First-principles data

[DFT (r2SCAN)] Ba1 Fe2 La1 O6 [No. 148]: largest atomic magnetic moment = 3.74 μ_B, J_s = 0.39 T, absolute spin polarisation at the Fermi level = 100 %, magnetic energy difference ΔE = E_other − E_FM (lowest-energy other order) = -92 meV per magnetic atom
[DFT (r2SCAN)] NH4NiCl3 [I4/mcm]: largest atomic magnetic moment = 1.53 μ_B, J_s = 0.00 T, magnetic energy difference ΔE = E_other − E_FM (lowest-energy other order) = -205 meV per magnetic atom
[hybrid DFT (HSE06)] Cs3 P7 [No. 155]: calculated direct band gap = 2.32 eV
[DFT (r2SCAN)] YMgSn [I4/mmm]: formation energy = -0.68 eV/atom
[DFT (r2SCAN)] Al2 B2 Na2 O7 [No. 163]: calculated band-gap energy = 5.03 eV
[DD-RSH-CAM with spin-orbit coupling] InSiSe3 [C2/m]: calculated band-gap energy = 2.10 eV
[DFT (r2SCAN)] As1 Mn1 Na1 [No. 189]: cell volume per atom = 19.4 Å³/atom [experiment: As1 Mn1 Na1 (P4/nmm): volume = 20.87 Å³/atom (diffraction)]
[r2SCAN+rVV10] Ag1 Eu1 Lu1 Te3 [No. 63]: cell volume per atom = 29.1 Å³/atom
[hybrid DFT (HSE06)] Ca1 Hf1 O8 P2 [No. 12]: calculated band-gap energy = 6.24 eV
[hybrid DFT (HSE06)] cesium hexafluorotantalate [No. 216]: calculated band-gap energy = 8.81 eV
[DFT (r2SCAN)] Bi1 In1 K2 [No. 76]: cell volume per atom = 41.4 Å³/atom
[DFT (r2SCAN)] Ba1 S5 Si2 [No. 227]: mass per unit volume = 2.89 g cm⁻³, signed distance to the hull of all other phases (positive above) = -25 meV per atom, cohesive energy = 4.55 eV/atom
[r2SCAN+rVV10] Cu2 K1 O4 [No. 12]: net magnetic moment μ = 0.14 μB per atom
[DFT (PBEsol)] Al2 La1 Pt2 [No. 139]: mass per unit volume = 10.03 g cm⁻³, N(E_F) = 0.65 per eV per atom
[DFT (r2SCAN)] Ba2 Cd2 Cr1 O2 Sb2 [No. 139]: calculated direct band gap = 0.92 eV
[DFT (r2SCAN)] I1 Nb1 O2 [No. 62]: mass per unit volume = 4.78 g cm⁻³, cohesive energy = 5.51 eV/atom
[DFT (r2SCAN)] HfGeSe [P4/nmm]: rigidity modulus = 78 GPa, modulus of elasticity = 192 GPa
[hybrid DFT (HSE06)] Hg1 Sn1 Te4 Tl2 [No. 121]: formation energy = -0.31 eV/atom
[vdW-DF3-opt2] ordered Sr₀.₅Ca₀.₅Br₂ [No. 166]: net magnetic moment μ = 0.00 μB per atom
[r2SCAN+rVV10] defect chalcopyrite zinc gallium telluride: reaction energy for loss of solid Te = 0.40 eV per Te atom, first-stage gravimetric tellurium release capacity = 17.8 %
[DFT (r2SCAN)] Ba4 Cl4 In2 O5 [No. 123]: net magnetic moment μ = 0.00 μB per atom
[DFT (PBE)] Cs1 Fe1 O4 Se1 [No. 4]: largest atomic magnetic moment = 3.21 μ_B, J_s = 0.00 T, magnetic energy difference ΔE = E_other − E_FM (lowest-energy other order) = -489 meV per magnetic atom
[hybrid DFT (HSE06)] Co1 O3 Rb2 [No. 67]: calculated direct band gap = 3.08 eV, mass per unit volume = 3.79 g cm⁻³
[DFT (PBE)] ErScPt2 [Fm-3m]: cell volume per atom = 19.4 Å³/atom
[DFT (r2SCAN)] LaAuZn [Pnma]: rigidity modulus = 21 GPa, modulus of elasticity = 57 GPa
[DFT (r2SCAN)] Al1 P1 Se1 Zn1 [No. 31]: mass per unit volume = 3.73 g cm⁻³, cohesive energy = 3.47 eV/atom
[DFT (r2SCAN)] Li2LaGe2 [I4/mmm]: cell volume per atom = 20.6 Å³/atom
[r2SCAN+rVV10] Br4 Li1 Sc1 [No. 10]: cell volume per atom = 26.4 Å³/atom
[PET-MAD corrected by r2SCAN, by classical dynamics at 300 K] paraelectric barium aluminate, temperature: 1200: coefficient of linear thermal expansion (CLTE) at 300 K from MD simulations using a DFT-corrected machine-learning potential = 10.2 10⁻⁶/K
[r2SCAN+rVV10] C1 Cl2 N1 Sc3 [No. 160]: formation energy = -1.93 eV/atom
[DFT (r2SCAN)] Cs1 Se3 Y1 Zn1 [No. 63]: bulk elastic modulus = 27 GPa
[DFT (r2SCAN)] MnTcBr6 [R3]: mass per unit volume = 4.37 g cm⁻³, signed distance to the hull of all other phases (positive above) = -25 meV per atom, cohesive energy = 3.04 eV/atom